compound  symmetry  case  theory  remark  calculated E$_{g}$ (direct) [eV]  expt.
ordered Ga$_{0.25}$Al$_{0.75}$N  P3m1  -  PBE0@PBE  -  5.347  Ga0.25Al0.75N (alloy, P63mc): band gap = 5.2 eV (film, doped, 295 K, photoluminescence)
chalcopyrite CGSe  -  (110)-oriented surface, 8.0-Å-thick slab  HSE06  -  2.022  bulk CuGaSe2 (chalcopyrite, I-42d): band gap = 1.67 eV (direct)
Sn$_{3}$HfS$_{8}$  C2/m  freestanding sheet, 2 monolayers  PBE  -  1.285  -
CdZnS2  P3m1  (11-20) surface, 5.9 Å film  PBE+D3  -  2.290  -
Ga$_{3}$In$_{3}$S$_{2}$Se$_{4}$  Cm  -  HSE06@PBE  -  1.450  -
NbVO5  Cm  -  LAK  -  2.359  -
CuPt-ordered GaP$_{0.5}$As$_{0.5}$  -  -  TPSS  -  1.146  GaP0.5As0.5 (alloy, F-43m): smallest direct gap = 2.04 eV (polycrystal, 1e+17 carriers per cm³, 300 K, electroreflectance)
boron monophosphide (BP)  P6$_{3}$/mmc  -  rVV10  doubtful: the gap is so narrow that the bands may be crossed or inverted  0.185  BP (F-43m): smallest direct gap = 4.25 eV (film, photo- and electroreflectance)
hafnium(IV) oxide (HfO$_{2}$)  P4$_{2}$/nmc  -  PBE0@PBE  -  7.276  HfO2 (monoclinic, P21/c): smallest direct gap = 5.61 eV (powder, 300 K, diffuse reflectance)
2H-aluminum monophosphide  -  (10-10)-oriented surface, 10.0-Å-thick slab  HSE06@PBE  -  2.769  bulk AlP (cubic, F-43m): smallest direct gap = 3.6 eV (4.2 K, at Γ point)
SnPbSe$_{2}$  P4/nmm  (100)-oriented surface, 8.7-Å-thick slab  HSE06  -  1.375  -
ordered Hf$_{0.5}$Zr$_{0.5}$O$_{2}$  Pmmn  (010)-oriented surface, 7.1-Å-thick slab  HSE06@PBE  -  5.518  -
NaCl-type sodium bromide  -  -  LDA+SOC  -  3.543  band gap = 7.7 eV (single crystal)
HgZnSSe  R3m  (11-20)-oriented surface, 6.1-Å-thick slab  PW91  -  1.362  -
tetragonal germanium(IV) oxide  -  (110)-oriented surface, 9.4-Å-thick slab  HSE06@PBE  -  2.920  bulk GeO2 (rutile, P42/mnm): band gap = 4.68 eV (10 K, optical absorption)
Sc$_{4}$YN$_{5}$  C2/m  (100)-oriented surface, 18.8-Å-thick slab  HSE06  -  1.156  -